Calculated properties

Task: estimate the PBE result for TbHf₂B₆ [P6/mmm, No. 191].
Answer: E_f -0.83 eV atom⁻¹

Task: estimate the r2SCAN result for Ar₄CsKTe [R3m, No. 160].
Answer: V/N 49.6 Å^3/atom

Q: What does r2SCAN give for ReIr₂Ge₅As₂ [I4mm, No. 107]?
A: The magnetization M is 0.00 μ_B/atom.

Q: What does r²SCAN+rVV10 give for Fr₄TlIBr₄ [Cm, No. 8]?
A: The V/N is 40.2 Å^3/atom.

Q: What does r2SCAN give for Co2IrH5 [P1]?
A: The V/N is 7.8 Å^3/atom.

Task: estimate the r2SCAN result for Li₃Ba₂Ca [P6₃/mmc, No. 194].
Answer: E_f 0.03 eV atom⁻¹

Q: What does r2SCAN give for K6TcAs3O [P63mc]?
A: The maximum local magnetic moment is 0.72 μ_B, the μ_0M is 0.07 T, the spin polarization ratio at the Fermi energy (absolute value) is 100 % and the energy gain of the FM state over the most stable alternative spin configuration is 27 meV per magnetic atom.

Q: What does r²SCAN fit to orders give for Ca2Mn3O8 [R-3m] (transition: Curie)?
A: The Curie–Weiss temperature Θ_CW from exchange parameters fitted to magnetic orderings is 58 K.
In the lab, Ca2Mn3O8 (C2/m) shows a Curie-Weiss temperature of -150.5 K (by magnetic susceptibility, on a polycrystal).

Q: What does r2SCAN give for VFe₂Ni [F-43m, No. 216]?
A: The maximum local magnetic moment is 2.93 μ_B, the μ_0M is 0.80 T and the spin polarization ratio at the Fermi energy (absolute value) is 31 %.

Q: What does r2SCAN give for ZnCo₂S₄ [Pnma, No. 62]?
A: The V/N is 15.5 Å^3/atom.

Task: estimate the r²SCAN+rVV10 result for LaTe3 [Cmcm].
Answer: modulus of elasticity in shear 24 GPa and Young's modulus of elasticity 60 GPa

Q: What does r²SCAN+U give for FeTcF₇ [P-1, No. 2]?
A: The V/N is 12.4 Å^3/atom.

Task: estimate the r²SCAN+U result for Ba₄Mn₃SnO₁₂ [R-3m, No. 166].
Answer: E_f -2.54 eV atom⁻¹

Q: What does HSE06 give for FeF2 [C2/m]?
A: The E_f is -2.57 eV atom⁻¹.
When FeF2 (P42/mnm) is measured, the formation enthalpy is -711.6 kJ/mol (298 K).

Task: estimate the r²SCAN+rVV10 result for KBiNi₂O₄ [P4/mmm, No. 123].
Answer: V/N 12.9 Å^3/atom

Task: estimate the PBEsol result for Th₃Si₂ [P4/mbm, No. 127].
Answer: Allen–Dynes logarithmic average frequency 11.3 meV, intrinsic London penetration depth 73 nm, coherence length ξ of the defect-free superconductor 829 nm and product λ⟨ω²⟩ of EPC constant and mean square phonon frequency 103 meV²